GGA-PBEsol run on ordered Sc0.75Ga0.25N (space group C2/m) finished: density = 5.028 g/cm³, mean distance to the nearest neighbour = 2.184 Å, lattice constant a = 10.29 Å, lattice constant b = 3.121 Å, lattice constant c = 5.427 Å, β of the conventional cell = 99.01 °
GGA-PBEsol run on matlockite-type SrFBr (space group P4/nmm) finished: density = 4.854 g/cm³, mean distance to the nearest neighbour = 2.730 Å, lattice constant a = 4.185 Å, lattice constant c = 7.288 Å, mean distance from the Br site to its 13 nearest neighbours = 3.386 Å; vs experimental value: a = 4.218, c = 7.337 Å
GGA-PBEsol run on L21 SnFeCo2 finished: density = 9.438 g/cm³, mean distance to the nearest neighbour = 2.556 Å, lattice constant a = 5.904 Å, mean distance from the Co site to its 8 nearest neighbours = 2.556 Å
GGA-PBE run on CoO (space group R-3m) (remark: doubtful: this method may have relaxed the cell to another structure than the given one) finished: density = 6.751 g/cm³, mean distance to the nearest neighbour = 2.106 Å, lattice constant a = 2.827 Å, lattice constant c = 7.990 Å, mean distance from the Co site to its 6 nearest neighbours = 2.106 Å; vs experimental value: CoO (phase not stated): density = 6.45 g/cm³ (cubic)
GGA-PBE run on Ba2ZrTiO6 (space group Fm-3m) finished: density = 6.030 g/cm³, mean distance to the nearest neighbour = 2.199 Å, lattice constant a = 8.250 Å, mean distance from the Ba site to its 5 nearest neighbours = 2.917 Å
GGA-PBEsol run on MgNiF4 (space group Cmmm) finished: density = 4.025 g/cm³, mean distance to the nearest neighbour = 1.989 Å, lattice constant a = 6.518 Å, lattice constant b = 6.567 Å, lattice constant c = 3.065 Å, mean distance from the Ni site to its 6 nearest neighbours = 1.999 Å
GGA-PBE run on GaAuGeTe4 (space group Aem2) finished: density = 6.281 g/cm³, mean distance to the nearest neighbour = 2.669 Å, lattice constant a = 8.633 Å, lattice constant b = 8.669 Å, lattice constant c = 12.01 Å
PBE+D3(BJ) run on Pt2Te2SeS (space group P3m1) finished: density = 9.992 g/cm³, mean distance to the nearest neighbour = 2.577 Å, lattice constant a = 3.879 Å, lattice constant c = 9.648 Å, mean distance from the Pt site to its 6 nearest neighbours = 2.594 Å
PBE+D3(BJ) run on Sb2Sr2CaZn2O8 (space group I4/mmm) finished: density = 5.551 g/cm³, mean distance to the nearest neighbour = 2.138 Å, lattice constant a = 3.805 Å, lattice constant c = 29.65 Å, mean distance from the Zn site to its 4 nearest neighbours = 1.906 Å
r²SCAN run on Nb5S4 (space group I4/m) finished: density = 6.339 g/cm³, mean distance to the nearest neighbour = 2.516 Å, lattice constant a = 9.657 Å, lattice constant c = 3.330 Å, mean distance from the S site to its 6 nearest neighbours = 2.576 Å
GGA-PBE run on Mo3Ta2CN4 (space group P3m1) finished: density = 11.27 g/cm³, mean distance to the nearest neighbour = 2.198 Å, lattice constant a = 2.924 Å, lattice constant c = 14.29 Å, mean distance from the Mo site to its 6 nearest neighbours = 2.198 Å
r²SCAN run on Ta (space group Im-3m), biaxial ε∥ = +3%, (110) plane finished: density = 16.18 g/cm³, mean distance to the nearest neighbour = 2.832 Å, shortest distance from Ta to its first shell of neighbours = 2.832 Å, longest distance from Ta to its first shell of neighbours = 2.951 Å, strain normal to the (110) plane = -3.295 %; vs experimental value: unstrained Ta (Im-3m): density = 16.6 g/cm³ (bulk)